DFT results

## YAu2Ga2 (I4/mmm)
r²SCAN results
unit cell dimension a: 4.032 Å
c: 12.12 Å

## orthorhombic In<sub>13</sub>Bi<sub>3</sub> (No. 38)
GGA-PBEsol results
unit cell dimension a: 9.458 Å
b-axis length: 9.074 Å
c: 10.02 Å

## trigonal Mg<sub>2</sub>Al<sub>2</sub>S<sub>3</sub>Te<sub>2</sub> (No. 164)
HSE06+D3 results
unit cell dimension a: 3.928 Å
c: 16.12 Å
ρ: 3.499 g/cc
mean NN distance: 2.419 Å
average interlayer distance d: 16.12 Å

## orthorhombic CuGeO3 (Pmma), H substituting for O (3-fold site), 1 in 18
r2SCAN+D3(BJ) results
remark: not the ground state
unit cell dimension a: 8.277 Å
b-axis length: 2.943 Å
c: 4.801 Å
average nearest-neighbor distance at the 3-coordinate dopant site: 1.937 Å
relative change in volume per atom: -0.342 %

## orthorhombic AgC<sub>2</sub>N<sub>3</sub> (No. 62)
r²SCAN results
unit cell dimension a: 16.05 Å
c: 6.202 Å
expt.: a = 16.133, b = 3.612, c = 5.983 Å (diffraction, on the paper's own axes)

## thortveitite-type Sc<sub>2</sub>Ge<sub>2</sub>O<sub>7</sub>, sulfur atom occupying an oxygen lattice site (S<sub>O</sub>) (site 2 of 3), substituted fraction x = 1/21
HSE results
unit cell dimension a: 6.461 Å
b-axis length: 8.824 Å
c: 4.993 Å
average distance from the dopant site to its nearest neighbor: 2.107 Å
relative change in volume per atom: 2.056 %

## stannite Cu<sub>2</sub>ZnGeSe<sub>4</sub>, titanium atom occupying a copper lattice site (Ti<sub>Cu</sub>), substituted fraction x = 1/8
r²SCAN results
unit cell dimension a: 5.631 Å
c: 11.30 Å
average nearest-neighbor distance at the 4-coordinate dopant site: 2.514 Å
relative change in volume per atom: 2.757 %

## κ-Zr<sub>9</sub>Mo<sub>4</sub>O<sub>3</sub>, nitrogen atom occupying an oxygen lattice site (N<sub>O</sub>), substituted fraction x = 1/6
r²SCAN results
unit cell dimension a: 8.658 Å
c: 8.493 Å
average nearest-neighbor distance at the 6-coordinate dopant site: 2.268 Å
relative change in volume per atom: 0.091 %

## triclinic CsSe<sub>3</sub> (No. 2)
HSE results
unit cell dimension a: 5.020 Å
b-axis length: 10.17 Å
c: 12.01 Å
ρ: 4.036 g/cc
mean NN distance: 2.676 Å
average bond length from Cs to its 11 closest atoms: 3.946 Å

## LiNbO3-type MgTiO<sub>3</sub>, cadmium atom occupying a magnesium lattice site (Cd<sub>Mg</sub>), substituted fraction x = 1/8
r²SCAN results
unit cell dimension a: 5.111 Å
c: 13.77 Å
average nearest-neighbor distance at the 6-coordinate dopant site: 2.272 Å
relative change in volume per atom: 1.849 %

## tetragonal Ni<sub>3</sub>Sn (No. 139)
r²SCAN results
unit cell dimension a: 3.774 Å
c: 7.055 Å
ρ: 9.741 g/cc
mean NN distance: 2.583 Å
separation of the closest pair of atoms: 2.583 Å

## Cd3HgTe4 (I-42m), Sb substituting for Te, 1 in 16
r²SCAN results
unit cell dimension a: 6.519 Å
c: 13.26 Å
average nearest-neighbor distance at the 4-coordinate dopant site: 2.767 Å
relative change in volume per atom: -0.286 %

## PtV<sub>2</sub>Te<sub>6</sub>, freestanding sheet
r²SCAN results
unit cell dimension a: 3.710 Å
b-axis length: 19.81 Å
separation of the outermost nuclei along the surface normal: 3.682 Å

## hexagonal Y<sub>2</sub>PTe (No. 194)
GGA-PBEsol results
unit cell dimension a: 4.052 Å
c: 14.04 Å

## trigonal Hf<sub>3</sub>ZrS<sub>5</sub>Se<sub>3</sub> (No. 156)
r2SCAN+D3(BJ) results
unit cell dimension a: 3.682 Å
c: 23.96 Å

## α-NiMoO4 (C2/m), Ta substituting for Ni (site 1 of 2), 1 in 4
r²SCAN results
unit cell dimension a: 9.629 Å
b-axis length: 8.707 Å
c: 7.825 Å
average nearest-neighbor distance at the 6-coordinate dopant site: 2.004 Å
relative change in volume per atom: 2.413 %

## monoclinic YScAl<sub>2</sub>N<sub>4</sub> (No. 10)
r²SCAN results
unit cell dimension a: 5.351 Å
b-axis length: 3.124 Å
c: 5.409 Å

## rhombohedral Hg<sub>2</sub>Zn<sub>2</sub>SeTe<sub>3</sub> (No. 160)
r²SCAN results
unit cell dimension a: 4.402 Å
c: 43.51 Å

## Sn3Ge5 (P-43m), C substituting for Sn, 16.7% C
r²SCAN results
unit cell dimension a: 5.846 Å
average nearest-neighbor distance at the 4-coordinate dopant site: 2.189 Å
relative change in volume per atom: -8.390 %

## Ag5Se4 (I4/m)
GGA-PBEsol results
unit cell dimension a: 10.04 Å
c: 4.313 Å
ρ: 6.537 g/cc
mean NN distance: 2.519 Å
separation of the closest pair of atoms: 2.500 Å

## monoclinic YBiO<sub>3</sub> (No. 15)
r²SCAN results
unit cell dimension a: 10.43 Å
b-axis length: 6.216 Å
c: 10.65 Å

## monoclinic Sn<sub>3</sub>Ge<sub>7</sub>Si<sub>2</sub> (No. 8)
r²SCAN results
unit cell dimension a: 13.76 Å
b-axis length: 4.138 Å
c: 11.73 Å

## orthorhombic BaTa<sub>6</sub>O<sub>16</sub> (No. 38), selenium atom occupying an oxygen lattice site (Se<sub>O</sub>) (site 4 of 10), substituted fraction x = 1/32
HSE results
unit cell dimension a: 3.898 Å
b-axis length: 10.55 Å
c: 15.22 Å
average nearest-neighbor distance at the 2-coordinate dopant site: 2.461 Å
relative change in volume per atom: 4.108 %

## orthorhombic NbCoAl (No. 62)
r²SCAN results
unit cell dimension a: 6.124 Å
b-axis length: 3.873 Å
c: 7.250 Å
ρ: 6.908 g/cc
mean NN distance: 2.425 Å
separation of the closest pair of atoms: 2.424 Å